Calculated properties

SnWS4 (P-6m2) by SevenNet-l3i5+D3(BJ) (machine-learned potential) -> bulk modulus B0 58 GPa
TaNb3Sb4 (Pmm2) by MACE-MPA-0 (machine-learned potential) -> bulk modulus B0 148 GPa
MoTaS4 (P-6m2) by LDA -> bulk modulus B0 68 GPa
Sc3GaIn2N6 (Cm) by PET-MAD-S 1.6 (machine-learned potential) -> bulk modulus B0 111 GPa
NaLiBi2O6 (R3) by MACE-MPA-0 (machine-learned potential) -> bulk modulus B0 45 GPa
wurtzite CdTe (P6_3mc) by WC -> bulk modulus B0 42 GPa; vs experiment: CdTe (F-43m): bulk modulus = 42.4 GPa
GaSc5AlN7 (Cm) by PET-OMat-S+D3(BJ) (machine-learned potential) -> bulk modulus B0 209 GPa
TaZrSi2 (Pmmm) by MACE-MPA-0 (machine-learned potential) -> bulk modulus B0 142 GPa
NbN (Fm-3m) by r2SCAN+SOC -> bulk modulus B0 325 GPa; vs experiment: bulk modulus = 319 GPa (on a polycrystal)
InZnScO4 (R3m) by MACE-MPA-0+D3(BJ) (machine-learned potential) -> bulk modulus B0 139 GPa
Sr3Ba (Fm-3m) by PBE -> bulk modulus B0 17 GPa
WNb3Si4 (Pm) by PET-MAD-S 1.6 (machine-learned potential) (remark: doubtful: it relaxed to a cell whose proportions differ from the given one's by over 8%) -> bulk modulus B0 199 GPa
GaMg2AgS4 (Pmn2_1) by SevenNet-l3i5 (machine-learned potential) -> bulk modulus B0 56 GPa
InGaAl2O6 (R3) by PBEsol -> bulk modulus B0 206 GPa
NbNiSi (F-43m) by r2SCAN -> bulk modulus B0 189 GPa
Ir3AgPt (R3m) by PET-OMAD-S (machine-learned potential) -> bulk modulus B0 270 GPa
NiYbSb (F-43m) by PBEsol -> bulk modulus B0 81 GPa
zinc-blende AlP by PBE -> bulk modulus B0 83 GPa; vs experiment: bulk modulus = 95 GPa
HgZnSeTe (R3m) by PET-OMat-S (machine-learned potential) -> bulk modulus B0 41 GPa
Ti2ZrSr3O9 (P-3m1) by WC -> bulk modulus B0 178 GPa
PtZnF6 (R-3), fixed NiPtF6 cell by PBE -> bulk modulus B0 42 GPa
hcp Al (P63/mmc) by EAM (force field) -> bulk modulus B0 72 GPa; vs experiment: Al (Fm-3m): bulk modulus = 75 GPa (pure, soft)
Sn2CuAg5 (Pmm2) by PET-MAD-S 1.6 (machine-learned potential) -> bulk modulus B0 83 GPa
Al3ZrHfC4 (P-6m2) by PET-OMat-S (machine-learned potential) -> bulk modulus B0 189 GPa
cubic TiCaO3 by optB88-vdW -> bulk modulus B0 183 GPa; vs experiment: TiCaO3 (Pnma): bulk modulus = 175 GPa (ultrasonic interferometry)
YCa (Pm-3m) by MACE-MPA-0 (machine-learned potential) -> bulk modulus B0 28 GPa
Al2GaAsSb2 (Cm) by LDA -> bulk modulus B0 62 GPa
TiSrO3 (P4mm) by rigid-ion Morse (force field) (remark: doubtful) -> bulk modulus B0 169 GPa; vs experiment: TiSrO3 (Pm-3m): bulk modulus = 174 GPa
MgHgSe2 (P3m1) by r2SCAN+D4 -> bulk modulus B0 51 GPa
Ga4Se3Te3 (C2) by PET-OMAD-S (machine-learned potential) -> bulk modulus B0 25 GPa
Cd5S4Se (C2/m) by SevenNet-l3i5 (machine-learned potential) -> bulk modulus B0 68 GPa
rock-salt InN by GFN1-xTB (tight binding) -> bulk modulus B0 127 GPa; vs experiment: bulk modulus = 170 GPa